Calculated properties

compound & symmetry & case & experimental value & functional & remark & result \\
\hline
NiCr$_{2}$TiO$_{6}$ (nickel chromium titanium oxide) & #146 & - & - & DD-r2SCANH & - & calculated largest gap near E$_{F}$ 3.051 eV; calculated HOMO-LUMO energy gap ΔE$_{HL}$ 3.051 eV; largest single-site spin moment (m$_{max}$) 2.908 Bohr magnetons \\
Cl2 H3 Rb5 & #12 & (010) face, 4.3 Å film & - & DFT (r2SCAN) & doubtful: the cells may differ in a second way, such as a distortion that only some of them made, so their differences needn't come from the stated change & electron affinity 0.49 eV \\
Br3 Cl1 I2 Rb2 W1 & #42 & - & - & DFT (r2SCAN) & - & crystallographic density D$_{x}$ 4.656 g/cc; average nearest-neighbor distance ⟨d$_{NN}$⟩ 2.820 Å; unit cell dimension a 10.96 Å; lattice parameter b 11.00 Å; length of lattice vector c 10.45 Å; average Br nearest-neighbor distance 2.533 Å \\
ZrTi$_{2}$Se$_{6}$ (zirconium titanium selenide) & #12 & - & - & rev-vdW-DF2 & - & average DOS within approximately ±0.2 eV of the Fermi level 0.224 states/eV per atom \\
Al2 As1 Cu1 Se2 & #119 & (100) face, 9.9 Å film & - & vdW-DF2 & - & WF 4.76 eV \\
InCu$_{3}$Ga$_{4}$O$_{8}$ (indium copper gallium oxide) & #25 & $\mathrm{V_{O}}^{0}$ defect (site 2 of 4), 32-atom cell & - & HISS & - & calculated largest gap near E$_{F}$ 0.375 eV; calculated HOMO-LUMO energy gap ΔE$_{HL}$ 0.000 eV \\
Ti$_{4}$FeCoIn$_{2}$ intermetallic & #2 & - & - & PET-OMat-S (machine-learned potential) & - & average volume per atom 16.9 A^3/atom \\
Al4P3As & P3m1 & - & - & DFT-PBEsol & - & average volume per atom 21.1 A^3/atom \\
scheelite-type CaMoO$_{4}$ & #88 & - & formation enthalpy = -369.5 kcal/mol (298 K) & DFT-PBEsol & - & E$_{f}$ -2.61 eV per atom \\
Pt$_{4}$Cu$_{5}$Ge (platinum copper germanide) & #2 & $\mathrm{V_{Pt}}^{0}$ defect (next to 7 Cu, 2 Ge and 3 Pt), 30-atom cell & - & r2SCAN+D3(BJ) & - & average DOS within approximately ±0.4 eV of the Fermi level 0.319 states/eV per atom \\
TlHgInCl$_{6}$ (thallium mercury indium chloride) & #149 & $\mathrm{V_{Cl}}^{0}$ defect, 27-atom cell, from the pure elements & - & DFT-PBEsol & - & defect formation enthalpy ΔH$_{f}$ 2.44 eV \\
Cu1 O3 Si1 & #51 & - & a = 8.774, b = 2.833, c = 4.636 Å (orthorhombic, CuGeO3 type, powder, standard setting, X-ray diffraction, on the paper's own axes) & r2SCAN+rVV10 & not the ground state & unit cell dimension a 8.567 Å; lattice parameter b 2.831 Å; length of lattice vector c 4.620 Å \\
K$_{2}$CaSn$_{2}$S$_{4}$ (potassium calcium tin sulfide) & #12 & (010) face, 8.1 Å film & - & N12-SX & - & calculated minimum direct band gap 2.023 eV \\
Cd5 S1 Se1 Te3 & #1 & $\mathrm{Ga_{Cd}}$ defect (next to 1 S, 2 Se and 1 Te), 1 in 15 & - & r2SCAN+SOC & doubtful: it includes the strain energy of another functional's geometry & substitution energy 1.20 eV \\
Nb$_{2}$Co$_{2}$In intermetallic & #127 & (101) face, 8.4 Å film & - & hybrid DFT (HSE06) & - & calculated band-gap energy 0.00 eV \\
HfSe3 & P21/m & sheet, 3 layers & - & DFT (r2SCAN) & - & valence band maximum below the vacuum level 5.53 eV \\
V$_{5}$Mo$_{4}$Rh intermetallic & #123 & - & - & r2SCAN+SOC & - & average DOS within approximately ±0.2 eV of the Fermi level 0.730 states/eV per atom \\
Mg$_{3}$Y$_{2}$Cu intermetallic & #194 & (10$\bar{1}$0) face, 15.2 Å film & - & SG4 & - & average DOS within approximately ±0.2 eV of the Fermi level 1.016 states/eV per atom \\
Hf$_{2}$ZrSnS$_{8}$ (hafnium zirconium tin sulfide) & #6 & sheet, 1 layer & - & HSE03 & - & valence band maximum below the vacuum level 7.03 eV \\
half-Heusler ScNiSb & F-43m & (110) surface, 12.8 Å film & - & DFT-PBEsol & - & valence band maximum below the vacuum level 3.91 eV \\
As1 Ba3 P1 S8 & #156 & - & - & PBE0-1/3 & - & median photon energy of the optical transitions 8.967 eV \\
CrB-type ZrSi & - & $\mathrm{Zn_{Si}}$ defect, 1 in 12 & - & r2SCAN+SOC & - & substitution energy 0.77 eV \\
Al1 Ca1 F1 Ge1 O4 & #15 & - & - & hybrid DFT (HSE06) & - & calculated band-gap energy 6.17 eV \\
Ge7 S3 Se1 Te3 & #1 & $\mathrm{V_{Se}}^{0}$ defect, 70-atom cell, from the pure elements & - & optB88-vdW & doubtful: it includes the strain energy of another functional's geometry & defect formation enthalpy ΔH$_{f}$ 1.07 eV \\